First-principles data

- rock-salt CNb (Fm-3m), -1% (110) biaxial strain: DFT (r2SCAN) (remark: doubtful) electron-phonon coupling strength λ 0.983, mean free path of electrons at 300 K 3.325 nm; vs lab value: unstrained CNb (Fm-3m): electron–phonon coupling constant 0.72
- monoclinic Ba2H7Mn (Cm): DFT (PBEsol) S-wave velocity of the polycrystalline material 1.620 km s⁻¹, Debye characteristic temperature from elastic data 233.0 K
- trigonal As3Ga2In2Sb (P3m1): DFT (LDA) (remark: doubtful: it includes the strain energy of another functional's geometry) formation energy from the elements -0.18 eV atom⁻¹
- CrAu3 (Pm-3m): vdW-DF2 Debye characteristic temperature from elastic data 161.1 K
- wurtzite-kesterite Ag2S4SiZn, -1.5% (010) biaxial strain: DFT (PBEsol) (remark: without LO-TO splitting) highest optical phonon frequency at Γ 513 cm-1
- MgTaRh2 (Fm-3m): SG4 (remark: without LO-TO splitting) highest optical phonon frequency at Γ 320 cm-1
- cubic AuGaZr6 (Pm-3): DFT (PBEsol) atomic volume 20.0 A^3/atom
- In2TeN (P4/mmm): WC density of states within about 0.4 eV of the Fermi energy 0.297 states/eV per atom
- trigonal As2Ru3 (P-3m1): optB86b-vdW formation energy from the elements -0.01 eV atom⁻¹
- monoclinic GeSi3 (C2/m): HISS calculated VBM–CBM gap 1.34 eV
- double perovskite Ba2InO6Ta: MACE-MPA-0+D3(BJ) (machine-learned potential) formation energy from the elements -2.91 eV atom⁻¹
- tetragonal In5NSb4 (I-4): SevenNet-0 (machine-learned potential) atomic volume 31.5 A^3/atom
- BC8 Si, at 4 GPa: PET-OMAD-S (machine-learned potential) (remark: without LO-TO splitting) highest optical phonon frequency at Γ 492 cm-1; vs lab value: Si (Fd-3m) at ambient pressure: highest zone-centre phonon 521 cm⁻¹ (at room temperature, by Raman spectroscopy)
- Ni2AuGa (P4/mmm), +1.2% biaxial strain in the (001) plane: DFT (PBEsol) (remark: without LO-TO splitting) highest optical phonon frequency at Γ 240 cm-1
- TaTiRh4Al6 (I4/mmm): SCAN (remark: doubtful: it includes the strain energy of another functional's geometry) mixing enthalpy with respect to P4/mmm TiRh2Al3 and P4/mmm TaRh2Al3 -10.43 meV/atom
- orthorhombic CdS2SeZn2 (C222), +1.5% (001) biaxial strain, out-of-plane dimension fixed: Stillinger-Weber (force field) (remark: doubtful: it relaxed to a cell whose proportions differ from the given one's by over 8%) E_strain 6.059 meV/atom, mean in-plane normal stress in the tension-positive convention 2.866 GPa